Within DFT (PBEsol), vanadium substituting for Si (site 1 of 2) in ordered Mg0.5Zn0.5SiO3 (R3) (with 7.14% vanadium) is found to have a net spin moment of the cell of 1 μB and a largest spin moment on one atom of 0.762 μB.
Within DFT (PBEsol), Te substituting for S in Tl3SbS3 (R3m) (1-in-12 replacement) is found to have a substitution energy of 0.55 eV.
Within DFT (PBEsol), Sn substituting for Mo (site 1 of 2) in MoTaN2 (P-3m1) (1-in-8 replacement) (remark: doubtful: it includes the strain energy of another functional's geometry) is found to have a substitution energy of 4.37 eV.
Ag substituting for Pt (site 3 of 3) in In2Pt8As (P4/mmm) (with 12.5% silver) was studied in revTPSS, where its density of states within about 0.4 eV of the Fermi level equals 0.297 states/eV per atom.
A neutral W-site vacancy in ordered W0.25Mo0.75N (P-3m1) (supercell size: 32 atoms) was studied in r2SCAN meta-GGA, where its density of states within about 0.4 eV of the Fermi level equals 0.368 states/eV per atom.
ordered Sn0.5Ge0.5Sb2Te4 (Cm) was studied in HSE06+D3(BJ) (remark: doubtful: the step to a band edge, which was taken from another method's bands, may not hold here), where its computed smallest direct gap equals 0.308 eV.
A slab model of the (100) surface of GaRbF4 (thickness ≈ 7 Å, indices referred to the ordered cell, H substituted for the outermost F) was studied in HSE06@PBE, where its ionization potential equals 8.51 eV.
A slab model of the (100) surface of ordered NiGe0.5Si0.5 (ca. 9 Å thick, outermost germanium exchanged for vanadium) was studied in PBE+rVV10L, where its work function equals 4.23 eV.
Within LDA+U, 2H-BaMnO3 (P63/mmc) (remark: not the ground state) is found to have a volume of 13.2 Å³ per atom. Experimentally, it has a volume of 13.54 Å³/atom (diffraction).
Within SevenNet-l3i5+D3(BJ) (machine-learned potential), PbSn2MgO4 (I4mm) is found to have a volume of 18.1 Å³ per atom.
Within DFT-LDA, Sb substituting for Te (next to 3 Hg and 1 Zn) in ordered Cd0.5Hg0.25Zn0.25Te (P3m1) (1-in-16 replacement) (remark: doubtful: it includes the strain energy of another functional's geometry) is found to have a substitution energy of 0.90 eV.
Within r2SCAN meta-GGA, CrMoB8 (P-1) is found to have a density of states within about 0.4 eV of the Fermi level of 0.104 states/eV per atom.